{"compound": "CdDy4", "space_group": "I4/mmm, no. 139", "method": "GGA-PBEsol", "average vacancy-set energy [eV]": 1.68}
{"compound": "LiTl3Mo2O8", "space_group": "P63mc", "method": "HSE", "calculated direct gap Eg^dir [eV]": 5.04, "calculated Eg (with SOC) [eV]": 4.71, "calculated density [g cm⁻³]": 6.10, "E_compound − E_competing phases [meV atom⁻¹]": 0}
{"compound": "Au2CuAsO4", "space_group": "P1, no. 1", "method": "the study of doping limits (r2SCAN, against HSE06's band edges)", "upper limit of the Fermi level under n-type doping, measured down from the CBM [eV]": 0.96}
{"compound": "Hg2Cd2ZnTe5", "space_group": "Cm", "system": "neutral Hg vacancy, Hg-rich", "method": "r2SCAN+rVV10", "E_form [eV]": 1.4}
{"compound": "Zn17W18MoN36", "space_group": "P-3m1", "method": "r²SCAN", "maximum atomic magnetic moment μ_max [μ_B]": 1.58, "volume magnetization μ0M [T]": 0.04, "magnitude of the spin polarization at the Fermi level [%]": 22, "energy of the lowest non-ferromagnetic order relative to the ferromagnetic state [meV per magnetic atom]": 7}
{"compound": "In2VTe4", "space_group": "P-3m1", "method": "r2SCAN+rVV10", "average volume per atom [Å³ per atom]": 33}
{"compound": "ZnTi", "space_group": "Fd-3m, no. 227", "system": "(331) face", "method": "r²SCAN", "surface energy [J/m²]": 1.8}
{"compound": "IrOsHf2", "space_group": "Fm-3m, no. 225", "system": "(331) face", "method": "r2SCAN+rVV10", "surface energy [J/m²]": 2.4}
{"compound": "Ag5LaF8", "space_group": "I-4m2, no. 119", "system": "substitutional strontium impurity at the lanthanum site", "method": "r2SCAN, against HSE06's band edges", "acceptor level above the VBM [eV]": 0.16, "deepest defect level measured from the nearest band edge [eV]": 0.16}
{"compound": "ThAu2Al2", "space_group": "I4/mmm", "method": "r²SCAN", "formation enthalpy [eV atom⁻¹]": -0.7}
{"compound": "V5C2", "space_group": "C2/c", "system": "(310) surface", "method": "r²SCAN", "surface energy [J/m²]": 2.9}
{"compound": "NbTlTeO6", "space_group": "Ima2, no. 46", "method": "r²SCAN", "formation enthalpy [eV atom⁻¹]": -1.8}
{"compound": "Mn3Ta", "space_group": "P3m1, no. 156", "system": "(01-12) face", "method": "r²SCAN", "surface energy [J/m²]": 2.6}
{"compound": "Hf3TiSn4O12", "space_group": "Pm", "system": "(021) surface", "method": "r²SCAN", "surface energy [J/m²]": 0.7}
{"compound": "BiAlCdTe", "space_group": "R3m, no. 160", "method": "HSE", "formation enthalpy [eV atom⁻¹]": -0.3}
{"compound": "rock-salt ThN", "space_group": "Fm-3m", "method": "r²SCAN", "formation enthalpy [eV atom⁻¹]": -1.7, "measured": "formation enthalpy = -93.5 kcal/mol (single crystal, 298 K)"}
{"compound": "Na6Ge2Se7", "space_group": "C2/c, no. 15", "method": "r2SCAN+rVV10", "average volume per atom [Å³ per atom]": 26, "measured": "volume = 26.40 Å³/atom (293 K, diffraction)"}
{"compound": "GaHg2CuS4", "space_group": "I-42m, no. 121", "system": "ISPIN = 1", "method": "HSE", "average volume per atom [Å³ per atom]": 22}
{"compound": "BiLa6O12", "space_group": "R-3, no. 148", "method": "r²SCAN", "average volume per atom [Å³ per atom]": 17}
{"compound": "realgar (arsenic monosulfide)", "space_group": "P21/c, no. 14", "system": "gallium in an interstitial position", "method": "r2SCAN+rVV10, against HSE06's band edges", "donor energy level below the bottom of the conduction band [eV]": 1.07, "acceptor level above the VBM [eV]": 1.18, "deepest defect level measured from the nearest band edge [eV]": 1.07}
{"compound": "MgTe", "space_group": "Fm-3m", "system": "(100) surface", "method": "r2SCAN+rVV10", "surface energy [J/m²]": 0.4}
{"compound": "Zr6C5O", "space_group": "C2/m, no. 12", "system": "(131) face", "method": "BEEF-vdW, on RPBE's structures", "BEEF-vdW adsorption energy of CO [eV]": -1.19}
{"compound": "2H-CuAlO2", "space_group": "P63/mmc", "method": "GGA-PBEsol", "calculated density [g cm⁻³]": 5.13, "E_compound − E_competing phases [meV atom⁻¹]": -25, "measured": "CuAlO2 (rhombohedral, R-3m): density = 5.104 g/cm³ (X-ray)"}
{"compound": "TcZn3Cd8Te12", "space_group": "P1, no. 1", "method": "r2SCAN+rVV10", "average volume per atom [Å³ per atom]": 33}